{"compound": "SnSiS4", "space_group": "No. 82", "method": "DFT-LDA", "V/N [Å3/atom]": 23.0}
{"compound": "1T-TiSe2", "space_group": "No. 164", "system": "+2.4% uniaxial strain along [11-20]", "method": "vdW-DF3-opt2", "V/N [Å3/atom]": 21.7, "measured": "unstrained TiSe2 (P-3m1): volume 21.60 Å³/atom (diffraction)"}
{"compound": "YAgTe2", "space_group": "C2/m", "method": "GGA-PBEsol", "remark": "doubtful: it relaxed to a cell whose proportions differ from the given one's by over 8%", "bulk modulus B [GPa]": 58}
{"compound": "Sr2SnO4", "space_group": "Cmce", "method": "B3LYP", "calculated energy band gap [eV]": 4.95, "measured": "optical gap 4.6 eV (roughly, at an unstated temperature, by optical absorption)"}
{"compound": "ZrTiAs", "space_group": "I4/mmm", "system": "at 5 GPa", "method": "HSE", "remark": "without LO-TO splitting", "highest phonon wavenumber at q = 0 (without LO–TO splitting) [cm⁻¹]": 384}
{"compound": "A-type Y2O3", "space_group": "P-3m1", "system": "+0.75% uniaxial strain along [1-100]", "method": "r²SCAN", "frequency of the lowest Γ-point optical mode (negative values denote imaginary frequencies) [cm⁻¹]": 141.0, "average lattice thermal conductivity at 300 K [W/m-K]": 6.048, "κ_L (⊥ c, 300 K) [W/m-K]": 6.065, "phonon thermal conductivity along the c-axis at 300 K [W/m-K]": 6.013, "average lattice thermal conductivity of the isotopically pure crystal at 300 K [W/m-K]": 6.050, "measured": "unstrained Y2O3 (Ia-3): thermal conductivity 12.8 W/(m K) (295 K); unstrained Y2O3 (cubic, Ia-3): thermal conductivity 14 W/(m K) (polycrystal, 300 K)"}
{"compound": "AuInTe2", "space_group": "No. 1", "method": "DFT-LDA", "formation enthalpy [eV/atom]": -0.12}
{"compound": "In3GaGe4O14", "space_group": "No. 166", "method": "r²SCAN", "V/N [Å3/atom]": 10.3}
{"compound": "RhPt3", "space_group": "No. 139", "method": "DFT-LDA", "density of states within about 0.2 eV of the Fermi energy [states/eV per atom]": 1.897, "average Fermi velocity [10⁵ m/s]": 3.465}
{"compound": "Ca2Co4B4ON", "space_group": "No. 65", "system": "+1.2% uniaxial strain along [100]", "method": "r²SCAN", "V/N [Å3/atom]": 10.3}
{"compound": "Li2SiSe2S", "space_group": "No. 9", "method": "HSE", "V/N [Å3/atom]": 21.7}
{"compound": "Cd3Hg2S4Te", "space_group": "Imm2", "system": "at 2 GPa", "method": "GGA-PBEsol", "frequency of the lowest Γ-point optical mode (negative values denote imaginary frequencies) [cm⁻¹]": 11.82}
{"compound": "LiMoOsAl", "space_group": "F-43m", "system": "+1.2% biaxial strain in the (001) plane", "method": "PET-OMat-S (machine-learned potential)", "V/N [Å3/atom]": 14.1}
{"compound": "MoSbAs", "space_group": "No. 36", "method": "GGA-PBEsol", "formation enthalpy [eV/atom]": -0.05}
{"compound": "HgZnSn2P4", "space_group": "No. 82", "method": "PET-OMAD-S (machine-learned potential)", "V/N [Å3/atom]": 23.6}
{"compound": "Cs3RbAu2P2", "space_group": "No. 6", "system": "+3% biaxial strain in the (001) plane", "method": "r²SCAN-L", "V/N [Å3/atom]": 34.9}